{"compound": "InAsSe", "space_group": "C2/m", "method": "r2SCAN+rVV10", "bulk modulus [GPa]": 32}
{"compound": "Ag6HgIn intermetallic", "space_group": "Amm2", "method": "r2SCAN", "bulk modulus [GPa]": 92}
{"compound": "SrMg2Cd9 intermetallic", "space_group": "I4_1/amd", "method": "r2SCAN", "bulk modulus [GPa]": 50}
{"compound": "O7Sc2Si2", "space_group": "P-1", "method": "r2SCAN", "bulk modulus [GPa]": 102}
{"compound": "palladium hafnium zirconium oxide PdHf7Zr8O32", "space_group": "P1", "method": "r2SCAN", "bulk modulus [GPa]": 195}
{"compound": "S2TeY4", "space_group": "R-3m", "method": "r2SCAN+D4", "bulk modulus [GPa]": 73}
{"compound": "FeCo3Ni3", "space_group": "R3m", "method": "r2SCAN", "bulk modulus [GPa]": 212}
{"compound": "Hf6Pt7Al16", "space_group": "Fm-3m", "method": "r2SCAN", "bulk modulus [GPa]": 161}
{"compound": "scandium indium oxide Sc6In2O", "space_group": "Fm-3m", "method": "r2SCAN+rVV10", "bulk modulus [GPa]": 84}
{"compound": "rock salt SeY", "method": "r2SCAN+rVV10", "bulk modulus [GPa]": 88, "experiment": "bulk modulus = 82 GPa"}
{"compound": "O7Si2Yb2", "space_group": "C2/m", "method": "r2SCAN", "bulk modulus [GPa]": 156, "experiment": "bulk modulus = 141 GPa"}
{"compound": "niobium chromium nitride Nb3Cr3N", "space_group": "Fd-3m", "method": "r2SCAN", "bulk modulus [GPa]": 214}